DFT-LDA gives Sn substituting for As (site 3 of 3) in Ga2AlAs3 (Cc) (1 in 24) a calculated largest energy gap near the Fermi level of 0.423 eV and a calculated energy of the lowest unoccupied state relative to the highest occupied state of 0.000 eV.

r²SCAN gives In3AlP2Sb2 (Cmm2) a calculated band-gap energy of 0.44 eV.

GGA-PBEsol gives Cs2CuMnI6 (I4/mmm) a bulk elastic modulus of 13 GPa.

r²SCAN predicts that Al substituting for Zn (site 1 of 3) in RhPd4Zn5 (P4/mmm) (1 in 20) has a density of states within about 0.4 eV of the Fermi energy of 0.272 states/eV per atom.

r²SCAN+rVV10 predicts that a neutral Rb vacancy in RbNiC2N2Br (I4/mmm) (28-atom cell) has a total spin moment per cell of 3 μ_B and a maximum spin magnetic moment on a single atom of 1.534 μ_B.

r²SCAN+D3(BJ)-ATM gives Na₉TaTe₁₂V₂ (P3m1) an E_f of -0.73 eV per atom.

GGA-PBEsol gives neutral V_{O} (next to 1 Co) in CoHfO₈Sr₄ (Cmmm) (28-atom cell) a density of states within about 0.4 eV of the Fermi energy of 0.318 states/eV per atom, a spin polarisation of the electronic states near the Fermi level of -45.18 %, a total spin moment per cell of 2 μ_B and a maximum spin magnetic moment on a single atom of 1.306 μ_B.

r²SCAN gives CaO₄V₂ (I4₁/amd) a maximum spin magnetic moment on a single atom of 1.604 μ_B. In experiments on CaO4V2 (low-temperature monoclinic distorted CaFe2O4 type, P21/c), the ordered moment is 1.3 μB (single crystal, for V, 4.2 K, zero-field 51V NMR).

r²SCAN predicts that As substituting for Te (next to 2 Ti and 1 Zr) in ZrTiSe3Te (Pm) (1 in 4) has a density of states within about 0.4 eV of the Fermi energy of 0.272 states/eV per atom.

GGA-PBEsol predicts that Bi₂Ni₃Te₂ (C2/m) has a density of states within about 0.2 eV of the Fermi energy of 0.597 states/eV per atom, an isotropic shear modulus μ (Hill approximation) of 37.11 GPa, a Young's modulus E in the Hill approximation of 97.69 GPa, a Poisson's ratio from the Hill-averaged bulk and shear moduli of 0.316, an aggregate compressional wave velocity VP of 3.726 km s⁻¹ and a transverse sound velocity vt of the polycrystalline aggregate of 1.931 km s⁻¹.

r²SCAN predicts that N_{O} in LaNbOP (P4/nmm) (1 in 8) has an energy of substitution of 4.57 eV.

GGA-PBEsol predicts that Ge substituting for N (site 5 of 6) in BaN6 (P21/m) (1 in 48) has a total spin moment per cell of 1 μ_B and a maximum spin magnetic moment on a single atom of 0.524 μ_B.

r²SCAN+D3(BJ)-ATM predicts that neutral V_{Mo} in a sheet of MoNbSe₄ (36-atom cell) has a work function Φ of 5.61 eV.

PBEsol+D4 predicts that ordered MgSe₀.₅Te₀.₅ (R-3m) has a harmonic mean of the directional hole effective masses of 0.301 m₀, an isotropic shear modulus μ (Hill approximation) of 39.63 GPa, a Young's modulus E in the Hill approximation of 97.14 GPa, an elastic modulus C11 of 110.5 GPa and an elastic modulus C12 of 31.97 GPa.

TM predicts that InLa₄Te₃ (I4/mmm) has a density of states within about 0.4 eV of the Fermi energy of 0.491 states/eV per atom.

r²SCAN+D3(BJ) predicts that a 2D sheet of PtS₆SnTi (R3) (3 layers) has a cleaving energy of 0.36 J/m^2.